Simulation summary

MgZnO2 (P3m1), +1.5% uniaxial strain along [0001], other dimensions held / DFT (PBEsol) / computed energy gap: 1.45 eV; vs experimental value: MgZnO2 (alloy, P63mc): band gap 4.5 eV (film)
Ge5Si (P3m1, trigonal) / HSE06 hybrid DFT / computed energy gap: 0.95 eV
ordered Mg0.75Zn0.25Te (Cmmm, orthorhombic), -1.5% uniaxial strain along [001] / HSE06@PBE / computed energy gap: 0.61 eV
PbZnSe2 (R-3m, rhombohedral), -3.6% biaxial strain in the (0001) plane / DFT (PBEsol) / computed energy gap: 0.00 eV